Calculated properties

Q: What does DFT-PBE give for cubic Rb₃Bi (uniaxially strained by +1.5% along [111], zero transverse strain)?
A: The energy relative to the unstrained cell is 0.683 meV/atom and the uniaxial stress, positive in tension is 0.298 GPa.

In experiments on unstrained CuFe (alloy, Fm-3m), the saturation moment per atom is 1.162 μB (0 K, saturation magnetization).
Q: What does DFT (r2SCAN) give for hexagonal intermetallic CuFe in P-6m2 ((10-10) plane strained biaxially by -3%, remaining dimensions unchanged)?
A: The net moment is 1.37 μB/atom.

Experiment gives SiO2 (phase not stated) a band gap of 9.0 eV (indirect).
Q: What does SCAN give for SiO2 in P6222?
A: The calculated band gap is 6.11 eV.

Task: estimate the DFT-PBEsol result for Sc3Al2N5 in C2/m.
Answer: density 4.253 g/cm³, mean distance to the nearest neighbour 2.114 Å, lattice constant a 10.09 Å, lattice constant b 3.048 Å, lattice constant c 7.494 Å and β of the conventional cell 118.7 °

Q: What does DFT-PBEsol give for orthorhombic intermetallic Ti₂WAl₅ in Pmm2?
A: The volume is 15.4 Å³/atom.

Q: What does vdW-DF-cx give for hexagonal tungsten molybdenum sulfide (W₃MoS₈) in P-6m2?
A: The energy of formation is -1.05 eV/atom.

Task: estimate the DFT (r2SCAN) result for orthorhombic sodium lanthanum zirconium oxide (NaLaZr₂O₆) in Pmma.
Answer: calculated band gap 4.20 eV

Q: What does rVV10 give for monoclinic Ge₄SSe₂Te in Pm (Pm site ordering, fraction of unlike pairs = 22%)?
A: The volume is 25.6 Å³/atom.

Measurements on Cu2SnS3 (phase not stated) find a formation enthalpy of -263.79 kJ/mol, or -0.45567 eV/atom (298 K, from measured reaction enthalpy plus reference data).
Task: estimate the DFT-PBE result for Cu2SnS3 in Cm (Cm order).
Answer: energy of formation -0.29 eV/atom

Task: estimate the PBE+U result for SrMnSnO4 in P212121.
Answer: net moment 0.00 μB/atom

Task: estimate the RPBE+D3 result for cubic AlB₃As₄ in P-43m (biaxial ε_∥ = -3%, (001) plane).
Answer: calculated band gap 0.62 eV

Task: estimate the DFT-PBE result for tetragonal strontium zirconium hafnium oxide (Sr₂ZrHfO₆) in P4mm.
Answer: energy of formation -3.33 eV/atom

Q: What does hybrid DFT (HSE06) give for tetragonal bismuth scandium aluminum oxide (BiScAl₂O₆) in I-42m (pressurized to 8 GPa)?
A: The calculated smallest direct gap is 3.834 eV.

Task: estimate the DFT-PBEsol result for rhombohedral iron cobalt indium silicide (Fe₂Co₄InSi) in R-3m (remark: doubtful: it includes the strain energy of another functional's geometry).
Answer: energy of formation -0.14 eV/atom

Q: What does DFT-PBEsol give for orthorhombic caesium peroxide in Immm?
A: The longest distance from Cs to its first shell of neighbours is 3.083 Å.

Q: What does DFT (r2SCAN) give for NbP in I41md?
A: The volume is 15.9 Å³/atom.

Task: estimate the DFT-PBEsol result for tetragonal Si₅C₃Ge₂ in I-4m2 (biaxial ε_∥ = -0.8%, (001) plane).
Answer: density of states within about 0.2 eV of the Fermi level 0.231 states/eV per atom and mean in-plane stress, positive in tension -1.622 GPa

Task: estimate the DFT (LDA) result for rhombohedral barium aluminum zirconium oxide (BaAl₂ZrO₆) in R32 (remark: doubtful: it includes the strain energy of another functional's geometry).
Answer: energy of formation -3.24 eV/atom

Q: What does DFT-PBEsol give for monoclinic indium scandium oxide (InScO₃) in C2/m?
A: The volume is 12.6 Å³/atom.

Task: estimate the GFN1-xTB (tight binding) result for rhombohedral SnSi₅N₈ in R-3m.
Answer: lowest optical phonon at the zone centre (negative if imaginary) 184.3 cm⁻¹

Q: What does PET-OMat-S (machine-learned potential) give for CoAl3 in R-3m?
A: The bulk modulus is 103 GPa.

Task: estimate the DFT-PBE result for tetragonal iridium cobalt nickel silicide (IrCoNiSi₆) in I4mm.
Answer: density of states within about 0.2 eV of the Fermi level 0.292 states/eV per atom

Q: What does PBE+U give for BiMnVO6 in P42nm?
A: The largest spin moment on one atom is 3.830 μB.

Q: What does DFT-PBE give for tetragonal lanthanum nickel tin silicide (LaNi₂SnSi) in I4mm?
A: The density of states within about 0.2 eV of the Fermi level is 0.770 states/eV per atom.

Q: What does DFT (LDA) give for chalcopyrite magnesium silicon arsenide?
A: The mean electron mass is 0.33 m_e.

Task: estimate the PET-OMat-S (machine-learned potential) result for rhombohedral indium gallium aluminum oxide (InGaAl₂O₆) in R3 (biaxial ε_∥ = -0.8%, (0001) plane).
Answer: volume 10.0 Å³/atom

Q: What does r²SCAN+D3(BJ) give for cubic sodium tetrathioarsenate in I-43m?
A: The volume is 21.1 Å³/atom.

Q: What does SCC-DFTB (tight binding) give for body-centered cubic elemental silver?
A: The density of states within about 0.2 eV of the Fermi level is 0.350 states/eV per atom, the mean Fermi velocity is 11.49 10⁵ m/s and the energy relative to the fcc structure is 17.61 meV/atom.

Experiment gives Co (Fm-3m) at ambient pressure a volume of 11.13 Å³/atom (diffraction).
Q: What does DFT (r2SCAN) give for fcc cobalt metal (pressurized to 10 GPa)?
A: The volume is 10.4 Å³/atom.

Q: What does DFT-PBE give for VSi in Pnma?
A: The density of states within about 0.4 eV of the Fermi level is 0.907 states/eV per atom and the energy relative to the Cmmm structure is -85.91 meV/atom.

Task: estimate the r²SCAN+D3(BJ) result for monoclinic WMoS₂Te₂ in Cm (biaxial ε_∥ = +1.5%, (100) plane).
Answer: hole mass (harmonic mean over directions) 1.120 m_e, energy relative to the unstrained cell 5.587 meV/atom and mean in-plane stress, positive in tension 2.729 GPa

Measurements on GaP (F-43m) find a density of 4.14 g/cm³. Measurements on GaP (P63mc) find a = 3.839, c = 6.34 Å (nanostructure, powder X-ray diffraction).
Task: estimate the DFT-PBEsol result for 2H-gallium(III) phosphide.
Answer: density 4.163 g/cm³, mean distance to the nearest neighbour 2.351 Å, lattice constant a 3.832 Å, lattice constant c 6.318 Å and mean distance from the P site to its 4 nearest neighbours 2.354 Å